GGA-PBEsol gives Zr2CN (P4/mmm) a density of states within about 0.2 eV of the Fermi energy of 0.255 states/eV per atom and an average electron speed at the Fermi level of 7.888 10⁵ m/s. GGA-PBE gives Sr2HfRuO6 (C2/m, monoclinic) (ε_biax = -0.5% in the (100) plane) a density of states within about 0.2 eV of the Fermi energy of 0.260 states/eV per atom, a spin polarization near EF of -98.15 % and a maximum site-projected spin moment of 1.449 μ_B. GGA-PBE predicts that HfTiGeSi3 (C2, monoclinic) (uniaxial strain ε = -0.5% along [100]) has a density of states within about 0.2 eV of the Fermi energy of 0.344 states/eV per atom. GGA-PBE gives La2Co2AlAs (P4mm, tetragonal) (ε_biax = +1% in the (001) plane) a density of states within about 0.2 eV of the Fermi energy of 0.667 states/eV per atom, a spin polarization near EF of 13.45 %, a maximum site-projected spin moment of 0.631 μ_B, a strain energy of 1.509 meV atom⁻¹ and an avg. in-plane stress (+ = tension) of 1.113 GPa. GGA-PBE gives hexagonal close-packed metallic lithium a density of states within about 0.2 eV of the Fermi energy of 0.489 states/eV per atom, an average electron speed at the Fermi level of 7.860 10⁵ m/s, a direction-averaged Drude plasma frequency of 6.482 eV, an in-plane Drude plasma frequency of 6.392 eV, a Drude plasma frequency for light polarized along c of 6.660 eV and a product of resistivity and electron mean free path, averaged over directions of 9.671 10⁻¹⁶ Ω m². In the lab, Li (Im-3m) shows a plasma energy of 6.4 eV (by fitting optical data) and a plasma energy of 6.4 eV (Drude fit to optical data). r²SCAN gives TaAs2 (tantalum diarsenide) (I4/mmm, tetragonal) a density of states within about 0.2 eV of the Fermi energy of 0.406 states/eV per atom and an average electron speed at the Fermi level of 9.528 10⁵ m/s. GGA-PBE predicts that beta-NiZn (Pm-3m) (-3.6% uniaxial strain along [001]) has a density of states within about 0.2 eV of the Fermi energy of 0.511 states/eV per atom and an average electron speed at the Fermi level of 5.334 10⁵ m/s. GGA-PBE gives PbTi2ZrO6 (I-42m, tetragonal) a density of states within about 0.2 eV of the Fermi energy of 0.537 states/eV per atom, a spin polarization near EF of 36.92 % and a maximum site-projected spin moment of 0.371 μ_B.